Calculations on Ga3NPBi in P1 with PET-OMat-S (machine-learned potential) yield a volume of 20 Å³/atom. With r2SCAN meta-GGA, we obtain for CuAu-ordered GaAlN2 in P-4m2 (at 6 GPa) a volume of 11 Å³/atom. In experiments on unstrained HgS (F-43m), the volume is 25.05 Å³/atom (diffraction). Calculations on zincblende HgS (+1% uniaxial deformation along [001]) with DFT (PBEsol) yield a volume of 26 Å³/atom. With WC, we obtain for Al1 O6 Pb2 Ta1 in Fm-3m, No. 225 (biaxially strained by -2% in the (001) plane) a volume of 12 Å³/atom. Calculations on Al2 As1 Bi3 In2 in P3m1, No. 156 with optB88-vdW yield a volume of 34 Å³/atom. With MACE-MPA-0+D3(BJ) (machine-learned potential), we obtain for S10 Sn3 Ti2 in P-3m1, No. 164 a volume of 21 Å³/atom. Calculations on Mo2 Ta1 in Cmcm, No. 63 with DFT (PBEsol) yield a volume of 16 Å³/atom. With rVV10, we obtain for Sb1 Se3 Si1 in R-3, No. 148 a volume of 27 Å³/atom. Experiment gives Nb1 S1 (P-6m2) a volume of 15.55 Å³/atom (diffraction). With optB88-vdW, we obtain for Nb1 S1 in Pm-3m, No. 221 a volume of 19 Å³/atom. With vdW-DF3-opt2, we obtain for Ag1 Cs2 F4 Rb1 in Immm, No. 71 a volume of 23 Å³/atom. Calculations on In4SeS5 in Cm with HSE06+D3(BJ) yield a volume of 22 Å³/atom. Calculations on Au4 Br3 I1 Se4 in P1, No. 1 with r2SCAN meta-GGA yield a volume of 30 Å³/atom.